First-principles data

hexagonal WSi2 (space group P6222); r2SCAN; mean linear thermal expansion at 300 K in the full quasi-harmonic approximation by r2SCAN: 7.5 10⁻⁶/K; share of the positive part of the expansion at 300 K that modes with a negative Grüneisen parameter cancel, by r2SCAN: 0.00 % [expt.: WSi2 (I4/mmm): linear thermal expansion coefficient 7.79 10⁻⁶/K (298 to 773 K)]
orthorhombic GeSe; r²SCAN+D4; calculated least direct gap: 1.08 eV [expt.: smallest direct gap 1.15 eV (single crystal, room-temperature absorption)]